{"formula": "VSn2Pt2S10", "sg": "P-3m1", "xc": "r2SCAN+D3(BJ)", "volume per atom [Å3/atom]": 20.2}
{"formula": "Ta3Sn", "sg": "Pm-3n", "case": "+1% biaxial strain in the (110) plane", "xc": "DFT (PBEsol)", "density of states N(E) averaged over approximately EF ± 0.2 eV [states/eV per atom]": 1.120, "strain energy [meV/atom]": 2.071, "average in-plane stress (σxx + σyy)/2 (tensile > 0) [GPa]": 1.815}
{"formula": "InBi2", "sg": "P6/mmm", "case": "+1.6% strain along [1-100], no Poisson relaxation", "xc": "SCAN", "computed band gap [eV]": 0.00}
{"formula": "In5AlP4Sb2", "sg": "P3m1", "xc": "PET-OMAD-S (machine-learned potential)", "Hill shear modulus [GPa]": 23.68, "Young's modulus (Voigt–Reuss–Hill average) [GPa]": 62.28, "C11 [GPa]": 90.20, "C12 [GPa]": 40.50, "C13 [GPa]": 34.00, "C33 [GPa]": 109.0}
{"formula": "ZrCu4Mg", "sg": "F-43m", "xc": "DFT (PBEsol)", "density of states N(E) averaged over approximately EF ± 0.2 eV [states/eV per atom]": 0.440, "Hill shear modulus [GPa]": 62.53, "Young's modulus (Voigt–Reuss–Hill average) [GPa]": 161.8, "C11 [GPa]": 194.8, "C12 [GPa]": 99.26, "C44 [GPa]": 74.87}
{"formula": "ordered Au2Sn0.5Ge0.5Sb", "sg": "Cmmm", "xc": "r2SCAN+SOC", "remark": "doubtful: it includes the strain energy of another functional's geometry", "energy per atom referenced to the P2/m atomic arrangement [meV/atom]": -3.928}
{"formula": "SnO2", "sg": "P-3m1", "xc": "rev-vdW-DF2", "softest optical mode frequency at q = 0 (negative if unstable) [1/cm]": 391.6}
{"formula": "TiW5Al2", "sg": "P-4m2", "xc": "DFT (PBEsol)", "softest optical mode frequency at q = 0 (negative if unstable) [1/cm]": 106.7}
{"formula": "ordered Sr0.5Ca0.5Se2", "sg": "P4/nbm", "case": "lattice parameters set to SrCaTe4 values", "xc": "evGW0@PBEsol", "computed band gap [eV]": 2.13}
{"formula": "C6H10F6N2Si", "sg": "P2/c", "xc": "rVV10", "volume per atom [Å3/atom]": 9.4, "expt.": "volume = 9.40 Å³/atom (100 K, diffraction)"}
{"formula": "Al7Bi3As2Sb2", "sg": "R3m", "xc": "MS-PBEl", "remark": "doubtful: it includes the strain energy of another functional's geometry", "formation energy [eV per atom]": -0.13}
{"formula": "Ta3VCrN5", "sg": "R3m", "xc": "hybrid DFT (HSE06)", "density of states N(E) averaged over approximately EF ± 0.2 eV [states/eV per atom]": 0.197, "spin polarization ratio near the Fermi energy [%]": -36.64, "largest local magnetic moment (spin contribution) [Bohr magnetons]": 2.522}